According to hybrid DFT (HSE06), MoGe (P213) (remark: without LO-TO splitting) has an ω_max(Γ) of 312 cm^-1.

At the DFT (PBEsol) level, Hf2GeN4 (I-42d) (-2.4% uniaxial strain along [001]) (remark: without LO-TO splitting) shows an ω_max(Γ) of 787 cm^-1.

When unstrained BaBiO3 (monoclinic distorted perovskite, C2/m) is measured, the highest zone-centre phonon is 570 cm⁻¹ (Raman scattering). At the DFT (PBEsol) level, rhombohedral BaBiO3 (R-3) (+2.25% shear strain between [1-100] and [0001]) (remark: doubtful: the cells may differ in a second way, such as a distortion that only some of them made, so their differences needn't come from the stated change; without LO-TO splitting) shows an ω_max(Γ) of 482 cm^-1.

At the DFT (r2SCAN) level, TiVSiC3 (P3m1) (+3.6% shear strain between [11-20] and [1-100]) (remark: without LO-TO splitting) shows an ω_max(Γ) of 792 cm^-1.

At the DFT (r2SCAN) level, AlPb2Ir3 (P4/mmm) (on the lattice of Ir3Ga2Al) (remark: without LO-TO splitting) shows an ω_max(Γ) of 408 cm^-1.

According to PET-OMat-S (machine-learned potential), Sr2AuAs (R-3m) (remark: without LO-TO splitting) has an ω_max(Γ) of 145 cm^-1.

According to DFT (PBEsol), IrSr2H5 (I4mm) (+2.4% uniaxial strain along [001]) (remark: without LO-TO splitting) has an ω_max(Γ) of 1949 cm^-1.

At the SevenNet-0 (machine-learned potential) level, Al2NiCo (P4/mmm) (remark: without LO-TO splitting) shows an ω_max(Γ) of 286 cm^-1.

At the AM05 level, Ag5ZrO3 (P31m) (remark: without LO-TO splitting) shows an ω_max(Γ) of 668 cm^-1.

According to PET-MAD-S 1.6 (machine-learned potential), Mg3Te2Cl2 (I213) (remark: without LO-TO splitting) has an ω_max(Γ) of 331 cm^-1.

At the DFT (r2SCAN) level, Au3CuY2Mg2 (I4mm) (remark: without LO-TO splitting) shows an ω_max(Γ) of 239 cm^-1.

At the rVV10 level, YVS4 (P-1) (at 3 GPa) (remark: without LO-TO splitting) shows an ω_max(Γ) of 524 cm^-1.

At the DFT-LDA level, WGe (P4/nmm) (remark: without LO-TO splitting) shows an ω_max(Γ) of 229 cm^-1.

According to hybrid DFT (HSE06), Cu2GeS3 (Imm2) (-1.5% uniaxial strain along [010]) (remark: without LO-TO splitting) has an ω_max(Γ) of 429 cm^-1.

According to DFT-LDA, 1T-TiS2 (+2.4% shear strain between [1-100] and [11-20]) (remark: without LO-TO splitting) has an ω_max(Γ) of 385 cm^-1.

When Se (chain-structured selenium, P3121) is measured, the highest zone-centre phonon is 236 cm⁻¹ (powder, Raman spectroscopy). According to rVV10, Se (P3221) (remark: doubtful: it relaxed to a cell whose proportions differ from the given one's by over 8%; without LO-TO splitting) has an ω_max(Γ) of 249 cm^-1.

Experimentally, unstrained CoPdO2 (delafossite, R-3m) has a highest zone-centre phonon of 730 cm⁻¹ (single crystal). According to PET-OMat-S (machine-learned potential), delafossite CoPdO2 (+1.5% uniaxial strain along [0001], other dimensions held) (remark: without LO-TO splitting) has an ω_max(Γ) of 655 cm^-1.

At the r²SCAN+D3(BJ) level, NH4At (Imm2) (+2% biaxial strain in the (001) plane) (remark: without LO-TO splitting) shows an ω_max(Γ) of 3430 cm^-1.

According to PBE0-1/3+SOC, BiTeF (P63mc) (+1% biaxial strain in the (0001) plane) (remark: without LO-TO splitting) has an ω_max(Γ) of 213 cm^-1.

According to DFT (r2SCAN), Ca4AsSeSCl (I-4m2) (-0.5% uniaxial strain along [100]) (remark: without LO-TO splitting) has an ω_max(Γ) of 228 cm^-1.

According to Hartree-Fock+SOC, BiCa2SbO6 (C2/m) (remark: without LO-TO splitting) has an ω_max(Γ) of 793 cm^-1.

According to DFT (PBEsol), BaMgNF (P4/nmm) (remark: without LO-TO splitting) has an ω_max(Γ) of 479 cm^-1.

At the PET-MAD-S 1.6 (machine-learned potential) level, NiGe (P4/nmm) (-4.5% biaxial strain in the (110) plane) (remark: without LO-TO splitting) shows an ω_max(Γ) of 382 cm^-1.

According to DFT (PBEsol), InZnTi4N2 (P-6m2) (-2% uniaxial strain along [1-100]) (remark: without LO-TO splitting) has an ω_max(Γ) of 635 cm^-1.